As measured, TiBr4 (Pa-3) has a formation enthalpy of -616.7 kJ/mol (298 K).
Task: estimate the PET-MAD (a learned potential that was trained on r²SCAN), at its own relaxed structure and not DFT's result for TiBr4 (Pa-3).
Answer: ΔEf -1.38 eV atom⁻¹

In experiments on TbPO4 (I41/amd), the formation enthalpy is -1969 kJ/mol (powder, 298.15 K, oxide-melt solution calorimetry).
Task: estimate the PBE0 result for zircon-type terbium orthophosphate.
Answer: ΔEf -3.21 eV atom⁻¹

Task: estimate the rVV10 result for trigonal ZrSeS (P3m1).
Answer: ΔEf -1.46 eV atom⁻¹

In experiments on V3Sn (Pm-3n), the formation enthalpy is -66.9 kJ/mol (cubic, 298 K).
Q: What does vdW-DF3-opt2 give for A15 V3Sn (Pm-3n)?
A: The ΔEf is -0.07 eV atom⁻¹.

Q: What does BLYP give for tetragonal Au2LaGe2 (I4/mmm)?
A: The ΔEf is -0.55 eV atom⁻¹.

Task: estimate the RPBE result for orthorhombic ZnAs (zinc monoarsenide) (Pbca).
Answer: ΔEf -0.10 eV atom⁻¹

Task: estimate the PBE+D3 result for CuF (F-43m).
Answer: ΔEf -0.66 eV atom⁻¹

Measurements on Mn2SiO4 (Pnma) find a formation enthalpy of -413.5 kcal/mol (tephroite, 298 K).
Task: estimate the rev-vdW-DF2 result for tephroite (manganese(II) orthosilicate).
Answer: ΔEf -2.06 eV atom⁻¹

In experiments on PtPr (Cmcm), the formation enthalpy is -206.9 kJ/mol (298 K, high temperature calorimetry).
Task: estimate the BLYP result for orthorhombic PtPr (Pnma).
Answer: ΔEf -1.30 eV atom⁻¹

Q: What does PBE+D3 give for xenotime yttrium orthophosphate?
A: The ΔEf is -3.09 eV atom⁻¹.

Task: estimate the revPBE result for distorted inverse spinel lithium copper vanadate (remark: it relaxed far from the starting structure).
Answer: ΔEf -1.70 eV atom⁻¹

Task: estimate the PBE+U result for tetragonal FeBaSi4O10 (P4/ncc).
Answer: ΔEf -3.00 eV atom⁻¹

When MgWO4 (P2/c) is measured, the formation enthalpy is -1516 kJ/mol (298 K).
Q: What does optB88-vdW give for wolframite-type MgWO4 (P2/c)?
A: The ΔEf is -2.72 eV atom⁻¹.

Q: What does r²SCANh give for cubic Ba2YTaO6 (barium yttrium tantalate) (Fm-3m)?
A: The ΔEf is -3.49 eV atom⁻¹.

Task: estimate the LAK result for AlNb4C3 MAX phase.
Answer: ΔEf -0.60 eV atom⁻¹

Experiment gives KHF2 (I4/mcm) a formation enthalpy of -920.1 kJ/mol (tetragonal, 298 K).
Q: What does SCAN give for alpha-KHF2 (I4/mcm)?
A: The ΔEf is -2.45 eV atom⁻¹.

Measurements on V5Ge3 (I4/mcm) find a formation enthalpy of -331.8 kJ/mol (tetragonal, 298 K).
Task: estimate the BEEF-vdW, with its ensemble's spread result for tetragonal V5Ge3 (I4/mcm).
Answer: ΔEf -0.34 eV atom⁻¹

Q: What does r²SCANh give for hexagonal Ba4Ge3S9Cl2 (P63)?
A: The ΔEf is -1.64 eV atom⁻¹.

Measurements on MgS (Fm-3m) find a formation enthalpy of -347 kJ/mol (298 K).
Q: What does optB86b-vdW give for MgS (F-43m)?
A: The ΔEf is -1.51 eV atom⁻¹.

Q: What does HSEsol give for YbP (Fm-3m)?
A: The ΔEf is -1.20 eV atom⁻¹.

Measurements on EuSe (Fm-3m) find a formation enthalpy of -450.4 kJ/mol (298 K).
Q: What does BEEF-vdW give for rock-salt europium(II) selenide?
A: The ΔEf is -2.05 eV atom⁻¹.

Q: What does r²SCAN, corrected for spin-orbit coupling give for orthorhombic Bi2PbS4 (Pnma)?
A: The ΔEf is -0.36 eV atom⁻¹.

Task: estimate the DFT (PBE) result for orthorhombic LaScO3 (Pnma).
Answer: ΔEf -3.52 eV atom⁻¹

Task: estimate the optB88-vdW result for tetragonal TiCu2Rb2S4 (P42/mcm).
Answer: ΔEf -1.19 eV atom⁻¹

Task: estimate the B3LYP result for orthorhombic Gd2Ba3P4S16 (Pbcn).
Answer: ΔEf -1.34 eV atom⁻¹

Measurements on GaPd (P213) find a formation enthalpy of -143 kJ/mol, or -0.742 eV per atom (give or take 0.024, by high-temperature direct synthesis calorimetry).
Q: What does vdW-DF3-opt2 give for FeSi-type GaPd?
A: The ΔEf is -0.64 eV atom⁻¹.

In the lab, TiCo (Pm-3m) shows a formation enthalpy of -82.6 kJ/mol (298 K, direct synthesis calorimetry).
Q: What does optB88-vdW give for B2 TiCo (Pm-3m)?
A: The ΔEf is -0.43 eV atom⁻¹.

In the lab, Fe2(SeO3)3 (phase not stated) shows a formation enthalpy of -1706.2 kJ/mol (298 K).
Task: estimate the DFT (PBE) result for hexagonal Fe2(SeO3)3 (iron(III) selenite) (P63/m).
Answer: ΔEf -0.91 eV atom⁻¹

Q: What does MS2 give for PbCuAsS3 (Pmn21)?
A: The ΔEf is -0.30 eV atom⁻¹.

Task: estimate the revPBE+D3 result for monoclinic V4Ba2Te3O18 (C2/c).
Answer: ΔEf -1.99 eV atom⁻¹

Experiment gives RbBO2 (R-3c) a formation enthalpy of -2.516 eV/atom (298 K).
Task: estimate the r²SCAN+D3 result for RbBO2 (R-3c).
Answer: ΔEf -2.47 eV atom⁻¹

Experimentally, AgIO3 (Pca21) has a formation enthalpy of -42.02 kcal/mol (298 K).
Q: What does PBE+D3 give for orthorhombic AgIO3 (silver(I) iodate) (Pca21)?
A: The ΔEf is -0.29 eV atom⁻¹.